DFT results

We ran r2SCAN+rVV10, with independent particles on orthorhombic Lu7Pd2Te2 (Imm2, No. 44) and found that its film's extinction coefficient k at 248 nm is 1.91 and its film's refractive index n at 248 nm is 2.21.
When orthorhombic Hf2Pd3P3 (0 0 1) (Pnma, No. 62) is calculated with DFT-PBEsol, the work function is 4.63 eV.
When rhombohedral Fe3AlC (R-3m, No. 166) is calculated with r2SCAN, with independent particles, the film's extinction coefficient k at 248 nm is 2.22 and the film's refractive index n at 248 nm is 2.25.
We ran Boltzmann equation in r2SCAN+U, with Fe's mass set to 24.3 on orthorhombic Mg2FeO4 (Cmmm, No. 65) (temperature: 300, mass of: Fe, mass: 24.3) (remark: without scattering by spins) and found that its mean lattice thermal conductivity at 300 K by the Boltzmann equation in r2SCAN+U, with one element's mass changed is 22.39 W/(m K), its lattice thermal conductivity in its best direction at 300 K by the Boltzmann equation in r2SCAN+U, with one element's mass changed is 36.19 W/(m K), its lattice thermal conductivity in its worst direction at 300 K by the Boltzmann equation in r2SCAN+U, with one element's mass changed is 14.85 W/(m K), its ratio of the best direction's lattice thermal conductivity to the worst's at 300 K by the Boltzmann equation in r2SCAN+U, with one element's mass changed is 2.44, its mean lattice thermal conductivity with one isotope of each element at 300 K by the Boltzmann equation in r2SCAN+U, with one element's mass changed is 23.40 W/(m K) and its lattice thermal conductivity along a at 300 K by the Boltzmann equation in r2SCAN+U, with one element's mass changed is 16.13 W/(m K).
We ran r2SCAN0 on Zn2AuF5 (C2/c) (remark: without LO-TO splitting) and found that its top optical phonon is 547 cm⁻¹.
We ran DFT (r2SCAN) on orthorhombic Fe5Pd (0 1 0) (Cmmm, No. 65) and found that its surface energy is 2.03 J/m².
We ran DFT (r2SCAN) on hexagonal Ba3Ir(CN)3 (P6_3/m, No. 176) and found that its volume is 21.6 Å³ per atom.
We ran Boltzmann equation in r2SCAN on triclinic ordered Ga1.5Al0.5O3 (P-1, No. 2) and found that its share of the lattice thermal conductivity that is tunnelling between modes at 300 K by the Boltzmann equation in r2SCAN is 2.79 %, its ratio of the best direction's lattice thermal conductivity to the worst's at 300 K by the Boltzmann equation in r2SCAN is 1.32, its lattice thermal conductivity in its worst direction at 300 K by the Boltzmann equation in r2SCAN is 13.25 W/(m K), its mean width of the phonons, as a share of their frequency, at 300 K by the Boltzmann equation in r2SCAN is 1.12 % and its mean lattice thermal conductivity in r2SCAN at 300 K is 15.72 W/(m K).
When 2H epsilon-GaSe is calculated with r2SCAN+rVV10, the energy of formation is -0.68 eV per atom. In experiments on GaSe (P-6m2), the formation enthalpy is -159 kJ/mol (298 K).
When SiS (Pnma) is calculated with r2SCAN+rVV10, the shear modulus is 30 GPa and the Young's modulus is 67 GPa.
We ran DFT (r2SCAN) on hexagonal NaZn3Ga2 (P6/mmm, No. 191) and found that its energy of formation is -0.02 eV per atom.
When K2Sb4S7 (C2/c) is calculated with Boltzmann equation in r2SCAN+rVV10, the share of the lattice thermal conductivity that is tunnelling between modes at 300 K by the Boltzmann equation in r2SCAN is 35.00 %, the ratio of the best direction's lattice thermal conductivity to the worst's at 300 K by the Boltzmann equation in r2SCAN is 1.69, the lattice thermal conductivity in its worst direction at 300 K by the Boltzmann equation in r2SCAN is 0.54 W/(m K), the mean width of the phonons, as a share of their frequency, at 300 K by the Boltzmann equation in r2SCAN is 4.88 % and the mean lattice thermal conductivity at 300 K by the Boltzmann equation in r2SCAN is 0.67 W/(m K).
We ran DFT (r2SCAN) on monoclinic Ba2GeTe4 (1 0 -1) (P2_1/m, No. 11) and found that its surface energy is 0.20 J/m².
We ran r2SCANh on zinc-blende InP (F-43m, No. 216) and found that its static permittivity is 12.0. In experiments on InP (F-43m), the static permittivity is 12.4 (300 K).
We ran Boltzmann equation in r2SCAN on tetragonal Ag2BeSnTe4 (I-4, No. 82) (temperature: 300) and found that its mean lattice thermal conductivity at 300 K by the Boltzmann equation in r2SCAN is 1.69 W/(m K), its lattice thermal conductivity in its worst direction at 300 K by the Boltzmann equation in r2SCAN is 1.68 W/(m K), its ratio of the best direction's lattice thermal conductivity to the worst's at 300 K by the Boltzmann equation in r2SCAN is 1.01, its mean width of the phonons, as a share of their frequency, in r2SCAN at 300 K is 2.9 % and its share of the lattice thermal conductivity that is tunnelling between modes in r2SCAN at 300 K is 4.33 %.
When orthorhombic Sr2Mg5Ag5 (Pmmm, No. 47) is calculated with DFT (r2SCAN), the net moment is 0.00 μB per atom.
We ran r2SCAN+rVV10 on LaSnGe (Cmcm) and found that its net moment is 0.00 μB per atom.
When ScRh2Sn2 (Pmmn) is calculated with DFT (r2SCAN), the net moment is 0.00 μB per atom.
We ran r2SCAN+U on MnGeO3 (C2/c) and found that its energy of formation is -2.00 eV per atom.
We ran r2SCAN+rVV10 on orthorhombic Ba3Rh2In2 (Pbcm, No. 57) and found that its width of the hyperbolic range of photon energy is 0.00 eV, its chroma C* is 7, its lightness L* is 78, its redness a* is 0.00, its yellowness b* is 7 and its least plasma energy over polarisations is 1.44 eV.
When ScPt2In2 (P-3m1) is calculated with r2SCAN+rVV10, the energy of formation is -0.90 eV per atom.
When hexagonal Mo9Se11 (P6_3/m, No. 176) is calculated with r2SCAN, intrinsic part, bands filled at 300 K, the spin Hall conductivity in r2SCAN with the spin along its own flow is 103 ħ/e S/cm and the spin Hall conductivity in r2SCAN is 14 ħ/e S/cm.
When orthorhombic Fe3B is calculated with phonons alone in PBEsol, with the spins held in order, at 300 K, the phonon-limited mean free path of electrons at 300 K is 2.2 nm and the phonon-limited resistivity at 300 K is 97.70 μΩ cm.
We ran hybrid DFT (HSE06) on hexagonal CsPrS2 (P6_3/mmc, No. 194) (remark: 4f levels left out) and found that its theoretical band gap is 3.08 eV.